| Compound | Space group | System | experiment | Theory | Remark | Result |
|---|---|---|---|---|---|---|
| Cd2ZnTe3 | P3m1 | -3.6% biaxial strain in the (0001) plane, other dimensions held | - | PBE | - | energy relative to the unstrained cell 27.00 meV/atom; mean in-plane stress, positive in tension -3.635 GPa |
| SnGeSi2O8 | P2/m | - | - | PBE | - | shortest distance from Ge to its first shell of neighbours 1.905 Å; longest distance from Ge to its first shell of neighbours 1.947 Å |
| inverse perovskite La3InN | - | - | volume 26.96 Å³/atom (diffraction) | PBE | - | volume 27.2 Å³ per atom |
| tetragonal perovskite SrTaNO2 | - | +1.5% biaxial strain in the (100) plane | unstrained SrTaNO2 (tetragonal perovskite, I4/mcm): a = 5.702, c = 8.054 Å | PBEsol | - | lattice constant c 8.324 Å; density 7.979 g/cm³; mean distance to the nearest neighbour 2.151 Å; shortest distance from O to its first shell of neighbours 2.019 Å; longest distance from O to its first shell of neighbours 2.028 Å; strain normal to the (100) plane -0.983 % |
| MnPdNiGe | F-43m, cubic | - | - | revPBE | - | density of states within about 0.2 eV of the Fermi level 0.535 states/eV per atom; mean Fermi velocity 5.099 10⁵ m/s; spin polarisation near the Fermi level -15.53 %; largest spin moment on one atom 3.789 μB |
| CoGa2 | P4/mmm | - | - | PBE | doubtful | density 7.495 g/cm³ |
| CdCoO3 | P4/mmm, tetragonal | - | - | PBE | - | net magnetic moment 0.47 μB per atom |
| HfZr3O8 | Pmm2, orthorhombic | -1% biaxial strain in the (100) plane | - | PBEsol | - | energy relative to the unstrained cell 2.418 meV/atom; mean in-plane stress, positive in tension -3.205 GPa |
| Hf6CN3 | Pm, monoclinic | +0.75% biaxial strain in the (100) plane | - | PET-OMAD-S (machine-learned potential) | - | energy relative to the unstrained cell 2.068 meV/atom; mean in-plane stress, positive in tension 3.130 GPa |
| Fe3Si | Fm-3m, cubic | - | saturation moment per atom 1.2 μB (saturation magnetization) | PBEsol | - | net magnetic moment 1.19 μB per atom |
| SrHgBi | P63/mmc, hexagonal | - | - | PBE | - | density of states within about 0.2 eV of the Fermi level 0.473 states/eV per atom |
| AlBN2 | P-62m, hexagonal | - | - | rev-vdW-DF2 | - | volume 11.1 Å³ per atom |